compound	symmetry	observed	functional	remark	result
Al2Si4O10(O2)	P-1	-	HSE06	-	calculated least direct gap 5.73 eV
kesterite Ag2ZnGeS4	-	Ag2ZnGeS4 (tetragonal): density = 4.6799 g/cm³ (calculated from X-ray lattice parameters); Ag2ZnGeS4 (tetragonal, I-42m): band gap = 2.5 eV	HSE06+D3	-	calculated least direct gap 2.28 eV; density 4.80 g/cm³; energy above competing phases -18 meV/atom
CuZn2GaTe4	I-42m	-	HSE06	-	calculated least direct gap 1.68 eV; density 5.67 g/cm³; energy above competing phases 3 meV/atom
zinc rhodium oxide	Fd-3m	band gap = 2.1 eV (normal spinel, approximate; ligand-field gap)	r2SCAN	-	calculated least direct gap 1.38 eV
chalcopyrite silver gallium diselenide	-	band gap = 1.76 eV (single crystal, 295 K, optical absorption edge), band gap = 1.83 eV (chalcopyrite, 300 K), density = 5.84 g/cm³ (chalcopyrite, X-ray)	r2SCANh	-	calculated least direct gap 1.46 eV; calculated band gap with spin-orbit coupling 1.41 eV; density 5.62 g/cm³; energy above competing phases -55 meV/atom
silicon ditelluride	Ibam	-	HSE06	-	calculated least direct gap 0.89 eV
Cd2TeO5	C2/c	-	PBE0	-	calculated least direct gap 3.11 eV; density 6.93 g/cm³; energy above competing phases 19 meV/atom
LuWO4	P2/c	-	r2SCANh	-	calculated least direct gap 1.43 eV; density 10.01 g/cm³; energy above competing phases 55 meV/atom
molybdenum sesquioxide	R-3c	-	r2SCANh	-	calculated least direct gap 0.20 eV; density 7.44 g/cm³
Bi2SnTe4	R-3m	-	HSE06	-	calculated least direct gap 0.66 eV
Mg3SeS2	P-3m1	-	HSE06	-	calculated least direct gap 3.90 eV
double perovskite NaLaMgWO6	C2/m	-	HSE06	-	calculated least direct gap 4.70 eV; calculated band gap with spin-orbit coupling 4.59 eV
Cu8GeS6	Pmn21	density = 5.358 g/cm³ (α, orthorhombic, from X-ray cell)	HSEsol	-	calculated least direct gap 1.82 eV; density 5.52 g/cm³; energy above competing phases 16 meV/atom
ZnIn2SnP4	I-42m	-	HSE06	-	calculated least direct gap 1.52 eV
neodymium oxysulfide	P-3m1	-	r2SCAN+rVV10	4f levels left out	calculated least direct gap 3.81 eV
wurtzite MgSe	P63mc	MgSe (zincblende, F-43m): band gap = 4.0 eV	HSE06	-	calculated least direct gap 3.69 eV
scandium carbodiimide	R-3c	-	HSE06	-	calculated least direct gap 4.69 eV
Ga2SeS	P-3m1	-	r2SCAN+rVV10	-	calculated least direct gap 1.79 eV
Ca6Al7O16F	I-42d	-	HSE06	-	calculated least direct gap 5.45 eV
Fe3O2(O2)3	R-3	-	r2SCAN+U	-	calculated least direct gap 0.17 eV
PdSeS	P2_12_12_1	PdSeS (alloy, Pbca): band gap = 0.65 eV	HSE06+D3	-	calculated least direct gap 1.49 eV; density 6.13 g/cm³; energy above competing phases 11 meV/atom
Ca3SnSe4	R-3m	-	HSE06	-	calculated least direct gap 2.07 eV
marcasite-type RuP2	Pnnm	density = 6.261 g/cm³ (x-ray)	HSE06	-	calculated least direct gap 1.80 eV; density 6.32 g/cm³; energy above competing phases -86 meV/atom
Al2SbP	I-42d	-	HSE06+D3	-	calculated least direct gap 1.74 eV; density 3.64 g/cm³; energy above competing phases 32 meV/atom